Simulation summary

ZnTe (space group F$\bar{4}$3m) by SCAN => E$_f$ -0.5 eV atom⁻¹ [observed: formation enthalpy = -119.2 kJ/mol (zincblende, 298 K)]
La$_3$Ni (space group Pnma) by HSE06+D3 => total magnetic moment per atom 0.0 μB per atom
columbite NiNb$_2$O$_6$ by r2SCAN+U => calculated min. direct gap 3.55 eV [observed: band gap = 2.2 eV (columbite-type orthorhombic)]
Ni3S2 (space group R32) by MS2 => V/N 13 Å³ per atom [observed: volume = 13.60 Å³/atom (diffraction)]
alpha-BeSO$_4$, with r2SCAN cell and atomic positions by RPA => energy of cohesion 4.59 eV atom⁻¹
LBO (LiB$_3$O$_5$), with r2SCAN cell and atomic positions by G0W0 from r2SCAN => calculated VBM–CBM gap 10.0 eV [observed: optical gap = 8.0 eV (single crystal, absorption edge at 155 nm)]
PbFCl-type LaOCl by optB88-vdW => lattice constant a 4.115 angstrom, cell length c 6.919 angstrom [observed: a = 4.11, c = 6.86 Å (PbFCl type)]
TmZn (space group Pm-3m) by BLYP => B$_0$ 60 GPa [observed: bulk modulus = 70.7 GPa (300 K)]
chalcopyrite AgGaS$_2$ by PBE+D3 => elastic constant C$_{33}$ 77.7 GPa, elastic constant C$_{44}$ 21.7 GPa, elastic constant C$_{66}$ 32.4 GPa [observed: C33 = 75.8 GPa (tetragonal, single crystal, 298 K), C44 = 24.1 GPa (chalcopyrite, Brillouin scattering), C66 = 30.8 GPa (chalcopyrite, Brillouin scattering)]
HoN (space group Fm-3m), on the r2SCAN structure by G0W0 from HSE06 (remark: 4f levels left out) => calculated VBM–CBM gap 1.2 eV [observed: HoN (Fm-3m): smallest direct gap = 1.48 eV (film, optical spectroscopy)]
LaV$_2$Al$_{20}$ (space group Fd$\bar{3}$m) by r²SCAN => V/N 16 Å³ per atom [observed: volume = 16.99 Å³/atom (diffraction)]
filled skutterudite LaRu$_4$Sb$_{12}$ by PBE+D3 => lattice constant a 9.278 angstrom [observed: a = 9.27 Å (filled skutterudite)]
1:2 ordered perovskite Ba$_3$MgTa$_2$O$_9$ by vdW-DF3-opt2 => lattice constant a 5.776 angstrom, cell length c 7.098 angstrom [observed: a = 5.774, c = 7.094 Å (diffraction)]
FeOCl (space group Pmmn) by HSE06+D3 => lattice constant a 3.295 angstrom, unit-cell parameter b 3.752 angstrom, cell length c 7.917 angstrom [observed: a = 3.302, b = 3.78, c = 7.917 Å (diffraction, on the paper's own axes)]
MgCu2-type YFe$_2$ by LAK => E$_f$ 0.1 eV atom⁻¹
calcite-type VBO$_3$ by optB86b-vdW => V/N 9 Å³ per atom [observed: volume = 8.64 Å³/atom (diffraction)]
zinc-blende CuCl by HSE06 => lattice constant a 5.447 angstrom [observed: a = 5.41 Å (zincblende (B3), 298 K)]
CoSb$_2$O$_6$ (space group P4$_2$/mnm) by r2SCAN+rVV10 => E$_f$ -1.6 eV atom⁻¹
B1 CaTe by HSE06+D3 => elastic constant C$_{33}$ 110 GPa, elastic constant C$_{44}$ 20.5 GPa, elastic constant C$_{66}$ 20.5 GPa
SmAlO3 (space group Pnma) by RPBE => E$_f$ -3.0 eV atom⁻¹ [observed: formation enthalpy = -1790 kJ/mol (perovskite, 298 K)]
rock-salt YbS by AM05 => elastic constant C$_{33}$ 188 GPa, elastic constant C$_{44}$ 41.0 GPa, elastic constant C$_{66}$ 41.0 GPa
CsCl-type LuPd (space group Pm$\bar{3}$m) by PBEsol => V/N 19 Å³ per atom [observed: volume = 20.04 Å³/atom (diffraction)]
ThSi$_2$ (space group P6/mmm) by PBE => lattice constant a 4.129 angstrom, cell length c 4.161 angstrom [observed: a = 4.136, c = 4.126 Å (AlB2 type, high-temperature phase)]
Tl$_3$CuNb$_2$Se$_{12}$ (space group P2$_1$/c) by SCAN => calculated VBM–CBM gap 1.2 eV
half-Heusler TiNiSn by PBE => lattice constant a 5.950 angstrom [observed: a = 5.935 Å (X-ray powder diffraction)]
hexagonal YAlO$_3$ (space group P6$_3$/mmc) by r2SCAN+rVV10 => energy of cohesion 6.91 eV atom⁻¹
Heusler Rh2MnSn (space group Fm-3m) by optB88-vdW => V/N 15 Å³ per atom [observed: volume = 15.20 Å³/atom (diffraction)]
α-Li$_2$O by r²SCAN => isotropic modulus of rigidity 74.4 GPa, polycrystalline Young's modulus E 173 GPa, effective isotropic Poisson ratio 0.160, elastic constant C$_{11}$ 217 GPa, elastic constant C$_{12}$ 18.8 GPa, elastic constant C$_{13}$ 18.8 GPa [observed: Young's modulus = 140 GPa (ceramic), C11 = 202 GPa (300 K, inelastic neutron scattering), C12 = 25 GPa]
PbCl2-type SnCl$_2$ by HSE06 => lattice constant a 8.154 angstrom, unit-cell parameter b 4.274 angstrom, cell length c 10.214 angstrom [observed: a = 7.793, b = 4.43, c = 9.207 Å (diffraction, on the paper's own axes)]
α′-NaV$_2$O$_5$ by HSEsol => V/N 12 Å³ per atom [observed: volume = 12.12 Å³/atom (diffraction)]
NbI$_5$ (space group P$\bar{1}$) by r²SCAN => E$_f$ -0.5 eV atom⁻¹ [observed: NbI5 (phase not stated): formation enthalpy = -268.6 kJ/mol (298 K)]
PrNi (space group Cmcm) by LAK => V/N 24 Å³ per atom [observed: volume = 22.06 Å³/atom (diffraction)]